Simulation summary

CuInSe2, 2D sheet / PBEsol+D3(BJ) / theoretical minimum vertical band gap 1.256 eV
Co2NiRuSi8 in Pmm2 / DFT-r2SCAN / ΔH_f -0.4 eV per atom
orthorhombic FePd2Pt in Fmmm, magnetic moments reversed on every other (001) plane / DFT-r2SCAN / theoretical VBM–CBM gap 0.0 eV
rhombohedral Zn5Pb in R32 / PET-OMAD-S (machine-learned potential) (remark: without LO-TO splitting) / highest Γ-point phonon frequency 186 cm-1
tetragonal LaIrSi3 in I4mm, ε_biax = -3% in the (001) plane / r²SCAN+SOC / average volume per atom 17 Å³ per atom [observed: unstrained LaIrSi3 (I4mm): volume = 18.04 Å³/atom (diffraction)]
L12 Ni3Ge in Pm-3m, at a pressure of 4 GPa / PET-OMAD-S (machine-learned potential) / frequency of the lowest Γ-point optical mode (negative values denote imaginary frequencies) 179.6 cm-1
monoclinic Mg3CdZn2O6 in Cm, ε_biax = -1% in the (001) plane / SevenNet-0 (machine-learned potential) / strain energy E_s 1.269 meV per atom / ⟨σ_∥⟩ (tension positive) -1.554 GPa
cubic CsAlO2 in Fd-3m / DFT-PBE / conduction-band effective mass 0.35 m0
IrCu2Al3 in Fmm2 / MACE-MPA-0 (machine-learned potential) (remark: without LO-TO splitting) / highest Γ-point phonon frequency 379 cm-1
rhombohedral Tl3BiSe3 in R3m / GLLB-SC / conduction-band effective mass 0.51 m0
trigonal PtTe2 in P-3m1 / PBE+D3(BJ) / ΔH_f -0.4 eV per atom [observed: formation enthalpy = -81 kJ/mol, or -0.28 eV/atom (powder, 298.15 K, calorimetry)]
Cu2SO4, 2D sheet / r²SCAN+SOC / E_vac − E_CBM 3.0 eV
cubic Mo7W in Im-3m / SCAN / near-Fermi-level density of states (DOS, window half-width ≈ 0.2 eV) 0.466 states/eV per atom
monoclinic Y2GeSiO7 in Cm, (001) biaxial strain, ε_∥ = +2%, ε_⊥ = 0 / WC (remark: doubtful) / hole conductivity effective mass (directional harmonic mean) 2.721 m0
orthorhombic PdB3P3 in Amm2 / DFT-PBE / near-Fermi-level density of states (DOS, window half-width ≈ 0.2 eV) 0.129 states/eV per atom
orthorhombic SiSe2 in Ibam, -1.5% biaxial strain in the (001) plane / CHGNet 0.3.0+D3(BJ) (machine-learned potential) (remark: without LO-TO splitting) / highest Γ-point phonon frequency 425 cm-1 [observed: unstrained SiSe2 (bulk chain structure of edge-sharing tetrahedra, Ibam): highest zone-centre phonon = 515 cm⁻¹ (Raman)]